DFT results

crystal; symmetry; functional; remark; average volume per atom [A^3/atom]; lab value
CuSi2P3; Cm; PBEsol; -; 17.7; -
SrRbSbCl6; P312; r²SCAN; -; 35.7; -
rubidium chloride; R3m; PET-OMAD-S (machine-learned potential); -; 34.9; RbCl (Fm-3m): volume 35.63 Å³/atom (diffraction)
V4I3Br5; Cm; r²SCAN+rVV10; not the ground state; 28.4; -
ordered Mg0.5Hg0.5S; Cm; PBEsol; -; 21.7; -
ordered Ga0.25Al0.75N; C2/m; MACE-MPA-0 (machine-learned potential); -; 8.7; -
hafnium niobium copper silicide (HfNbCu2Si4); P4mm; r²SCAN; -; 14.5; -
NaK3TiS4; P-43m; LAK; -; 45.1; -